Simulation summary

* Ge3Hf3N8 (space group P-6), at a pressure of 10 GPa: HSEsol calculated E_g^dir 2.067 eV
* Al2GaInSe6 (space group Pm), strained +1.5% in shear between [001] and [010]: PBE0@PBE calculated E_g^dir 2.446 eV
* GeIn3SbSe7 (space group P3m1), -2.25% (0001) biaxial strain: PBE0 calculated E_g^dir 1.737 eV
* cubic HfO2 (space group Fm-3m): GW (G0W0 from LDA) calculated E_g^dir 5.626 eV [observed: HfO2 (monoclinic, P21/c): smallest direct gap 5.61 eV (powder, 300 K, diffuse reflectance)]
* ZnMgTe2 (space group P3m1), +3% (11-20) biaxial strain: HSE06@PBE calculated E_g^dir 1.856 eV
* tetragonal perovskite TiBaO3, -1.5% (001) biaxial strain: LDA calculated E_g^dir 2.325 eV [observed: unstrained TiBaO3 (tetragonal, P4mm): smallest direct gap 3.05 eV (single crystal, 298 K, from k^2 extrapolation, optical absorption edge)]
* rutile GeO2 (space group P42/mnm), +1.5% biaxial strain in the (001) plane: GW (G0W0 from PBE) calculated E_g^dir 2.626 eV [observed: unstrained GeO2 (rutile, P42/mnm): band gap 4.68 eV]
* Ta2LiNaO6 (space group R3), -3% (10-10) biaxial strain, out-of-plane dimension fixed: HSE06@PBE calculated E_g^dir 5.364 eV
* fluorite CdF2 (space group Fm-3m): GW (G0W0 from LDA) calculated E_g^dir 6.377 eV [observed: smallest direct gap 8.4 eV]
* B2NP (space group C2/m): rev-vdW-DF2 calculated E_g^dir 1.080 eV
* dolomite MgCaC2O6 (space group R-3), -3.6% (0001) biaxial strain, out-of-plane dimension fixed: HSE06@PBE calculated E_g^dir 7.711 eV
* GaYInScN4 (space group P2/m), uniaxial strain ∥ [100]: -1.6%: PBEsol calculated E_g^dir 0.238 eV
* KCO2 (space group Pbam): r2SCAN calculated E_g^dir 3.157 eV
* chalcopyrite AlCuS2: PBE calculated E_g^dir 1.617 eV [observed: band gap 3.5 eV (chalcopyrite, direct)]
* Ga3InSe4 (space group P3m1): HSE06@PBE calculated E_g^dir 1.226 eV
* TiSi2C3 (space group P3m1), -4.5% biaxial strain in the (0001) plane: PBE calculated E_g^dir 0.974 eV